Computed values

crystal	space group	method	result	measured
B3P5W	R3m	r2SCAN meta-GGA	D_calc 5.19 g/cm3; atomisation energy per atom 5.26 eV atom⁻¹	-
Fe2TiO5	C2/c	r2SCAN meta-GGA	average volume per atom 10 Å³ per atom	volume 10.43 Å³/atom (diffraction)
Cl6CoPdRb2	P4/mmm	r2SCAN+U+rVV10	net spin moment 0.0 μB per atom	-
MgNiO2	I41/amd	r2SCAN+U	net spin moment 0.0 μB per atom	-
Ag2NbRbS4	Ama2	r2SCAN+rVV10	average volume per atom 27 Å³ per atom	-
silver(II) sulphate	P-1	r2SCAN meta-GGA	net spin moment 0.0 μB per atom	-
Tl2AgGaF6	R-3	r2SCAN+rVV10	average volume per atom 15 Å³ per atom	-
Ba2IrNiO6	P63mc	r2SCAN meta-GGA	largest atomic magnetic moment 1.62 μ_B; μ0M 0.00 T; energy change from FM to the most stable non-FM ordering -21 meV per magnetic atom	-
Br2OV2	Fddd	r2SCAN+U	average volume per atom 19 Å³ per atom	-
LuO6PbSrTa	R3	DD-r2SCANH with spin-orbit coupling	calculated E_gap 5.2 eV	-
AlBeCrO4	Pnma	r2SCAN+U	D_calc 4.21 g/cm3; decomposition energy ΔEd (compound minus competing phases) 16 meV/atom	-
CuSn	P-6m2	r2SCAN+rVV10	net spin moment 0.0 μB per atom	-
Cd2LuO6Ta	P21/c	HSE06 hybrid DFT	enthalpy of formation -2.4 eV atom⁻¹	-
CrCoSi	P3m1	DFT (PBEsol)	net spin moment 0.3 μB per atom	-
KS3Ta	P21/m	r2SCAN+rVV10	average volume per atom 26 Å³ per atom	-
As2Cu2Th	P-3m1	r2SCAN meta-GGA	average volume per atom 20 Å³ per atom	-